Simulation summary

Q: What does G0W0@PBE give for monoclinic Al$_{4}$BaSe$_{7}$ (space group Pc) (at the r2SCAN+rVV10 geometry)?
A: The calculated direct gap E$_{g}$^dir is 3.86 eV.

Task: estimate the SCAN result for Li (space group Im-3m).
Answer: unit-cell parameter a 3.469 Å
Measurements on it find a = 3.51 Å (bcc, higher-temperature allotrope).

Q: What does revTPSS give for alpha-Fe?
A: The volume per atom is 10.9 Å³ per atom.
In experiments on Fe (Im-3m), the volume is 11.73 Å³/atom (diffraction).

Q: What does HSEsol give for geikielite (TiMgO$_{3}$) (space group R-3)?
A: The elastic stiffness constant C$_{33}$ is 295 GPa, the elastic stiffness constant C$_{44}$ is 89.3 GPa and the elastic stiffness constant C$_{66}$ is 104 GPa.

Q: What does HSEsol give for Si-I?
A: The unit-cell parameter a is 5.418 Å.
Experimentally, it has a = 5.43 Å (298 K).

Task: estimate the DFT-r2SCAN result for 3R-ZrCl$_{2}$.
Answer: cohesive energy 4.70 eV per atom

Task: estimate the DFT-r2SCAN result for monoclinic Mo$_{2}$Bi$_{2}$O$_{9}$ (space group P2$_{1}$/c) (remark: without LO-TO splitting).
Answer: highest-frequency Γ mode without LO–TO splitting 922 1/cm

Task: estimate the optB88-vdW result for ferroelectric NbLiO$_{3}$.
Answer: volume per atom 10.7 Å³ per atom
In experiments on it, the volume is 10.62 Å³/atom (300 K, diffraction).

Task: estimate the rev-vdW-DF2 result for monoclinic MnSiO$_{3}$ (space group P2$_{1}$/c) (remark: in its own antiferromagnetic order).
Answer: magnetization M 0.00 μB/atom

Task: estimate the PBE+D3 result for C15 Rh$_{2}$La.
Answer: volume per atom 18.3 Å³ per atom
Experiment gives it a volume of 18.63 Å³/atom (diffraction).

Task: estimate the r²SCAN0 result for cubic double perovskite WZnBa$_{2}$O$_{6}$.
Answer: calculated direct gap E$_{g}$^dir 5.71 eV

Q: What does OFR2 give for orthorhombic CoP?
A: The elastic stiffness constant C$_{33}$ is 340 GPa, the elastic stiffness constant C$_{44}$ is 120 GPa and the elastic stiffness constant C$_{66}$ is 121 GPa.